Calculated properties

## CrF2 (chromium(II) fluoride) (#14)
HSE06+D3 results
remark: D3 may have made this false
μ_spin(Cr): 3.12 Bohr magnetons
measured: ordered moment 4 μB (distorted rutile, for Cr)

## thallium chromium selenide TlCr5Se8 (#12)
AM05 results
μ_spin(Cr): 2.58 Bohr magnetons

## PdCrO2 delafossite
vdW-DF2 results
μ_spin(Cr): 2.30 Bohr magnetons
measured: ordered moment 2.2 μB (delafossite, single crystal, for Cr, 2 K, single-crystal neutron diffraction)

## W5Si3-type Cr5Si3
HSE06 results
μ_spin(Cr): 3.22 Bohr magnetons
μ_spin(Si): 0.00 Bohr magnetons

## CrCl3 (C2/m)
r²SCAN+U+rVV10 results
μ_spin(Cr): 2.74 Bohr magnetons
measured: CrCl3 (vacancy-ordered CdCl2 type): ordered moment 3 μB (for Cr)

## spinel magnesium chromite
HSE06 results
μ_spin(Cr): 2.46 Bohr magnetons
measured: ordered moment 2.2 μB (spinel, for Cr)

## chromium boride Cr5B3 (#140)
revPBE results
μ_spin(Cr): 0.00 Bohr magnetons

## CrCl2 (chromium(II) chloride) (#58)
vdW-DF3-opt2 results
μ_spin(Cr): 3.29 Bohr magnetons
measured: ordered moment 3.86 μB (distorted rutile, for Cr)